Computed values

GGA-PBE gives B2 CsCl ((110) biaxial strain, ε = +0.75%) a volume per atom of 37.5 Å^3/atom. As measured, unstrained CsCl (Pm-3m) has a volume of 34.84 Å³/atom (diffraction).

WC predicts that Au3 Cs1 S2 (P3̄m1, No. 164) has a calculated smallest direct gap of 2.181 eV.

PBE0 gives AlTaO4 (P-4m2) a calculated energy gap of 5.31 eV.

EAM (force field) predicts that Au3 Cu4 (Imm2, No. 44) (remark: doubtful: it relaxed to a cell whose proportions differ from the given one's by over 8%) has a G_VRH of 42.30 GPa, a polycrystalline Young's modulus (Hill) of 118.4 GPa, a Poisson's ratio (Voigt–Reuss–Hill average) of 0.400, a polycrystalline longitudinal sound velocity of 4.164 km s⁻¹, a S-wave velocity of the polycrystalline material of 1.702 km s⁻¹ and a Debye temperature from elastic constants of 239.6 K.

r²SCAN predicts that Al1 Cu2 Ta1 (P4mm, No. 99) has an E_form of -0.15 eV/atom.

GGA-PBE predicts that Ga1 N3 Sc1 Y1 (P3m1, No. 156) has a calculated energy gap of 0.84 eV.

r²SCAN predicts that otavite (CdCO₃) (R3̄c, No. 167) ((101̄0) biaxial strain, ε = -3.6%) has a static k value of 11.0.

GGA-PBEsol predicts that Hf1 Mn1 O6 Sr2 (P4/mmm, No. 123) ([001] axis strained uniaxially by -1%) (remark: not the ground state) has a magnetic moment per atom of 0.30 μ_B/atom.

GW (G0W0 from LDA) gives CdI2-type SnSe₂ ((0001) biaxial strain, ε = -0.5%) a calculated smallest direct gap of 1.347 eV. Experiment gives unstrained SnSe2 (CdI2 type, P-3m1) a smallest direct gap of 1.62 eV (single crystal, 300 K, forbidden direct transitions, optical absorption edge).

DFT-LDA gives SiGe (P63/mmc) a bulk elastic modulus of 86 GPa.

PBE+D3(BJ) predicts that Hf1 Pt1 S2 Se2 (C2/m, No. 12) has an E_form of -0.90 eV/atom.

GGA-PBE gives Ca2F3Cl (R3m) (at 6 GPa) a relative volume change of -9.521 %.